Simulation summary

Calculations on Al on Sn's site in Cu2CdSnTe2S2 (Fmm2) with HSE06 yield a (0/-1) level relative to the valence band maximum of 0.03 eV and a (0/-1) level's depth below the conduction band minimum of 0.53 eV.
Calculations on thortveitite-type manganese pyrovanadate with r2SCAN+U yield an average volume per atom of 12.7 Å3/atom. Experimentally, Mn2V2O7 (C2/m) has a volume of 12.85 Å³/atom (diffraction).
With r2SCAN with HSE06 band edges, we obtain for substitutional F on the Se site in Cu2GeSe3 (copper germanium selenide) (Cc) (4a (0.38, 0.08, 0.13), allowed μi giving the lowest defect ΔHf) (remark: further charges may be stable) an E_f(q = -1, EF = E_VBM) of 1.92 eV.
Calculations on interstitial H in Mg3ZnO4 (Cm) with DD-RSH-CAM yield a (+1/-1) level relative to the valence band maximum of 5.35 eV and a (+1/-1) level's depth below the conduction band minimum of 1.05 eV.
With r2SCAN, we obtain for TlNa3Cs2O4(001) surface (P2_1/c) (Na termination above Na and O) a directionally averaged tensile surface stress of 0.6 N/m.
Calculations on substitutional N on the O site in La2SiO5 (lanthanum oxyorthosilicate) (P2_1/c) (4e position (0.29, 0.07, 0.37), grown under conditions most conducive to this defect) with r2SCAN with HSE06 band edges yield an E_f(q = +3, EF = E_VBM) of -2.77 eV, an E_f(q = +2, EF = E_VBM) of -0.98 eV, an E_f(q = 0, EF = E_VBM) of 2.10 eV and an E_f(q = -1, EF = E_VBM) of 4.14 eV.
With r2SCAN with HSE06 band edges, we obtain for a Zr-site vacancy in BiGaPt2Zr2 (I-42d) a number of unpaired electrons in the 0 charge state of 4, a number of unpaired electrons in the -2 charge state of 2, a number of unpaired electrons in the -3 charge state of 1 and a number of unpaired electrons in the -4 charge state of 0.00.
With r2SCAN+rVV10, we obtain for the (100) surface of YTe2 (P4/nmm) (ending in half a plane of YTe2 over YTe2) an E_surf of 0.65 J/m2.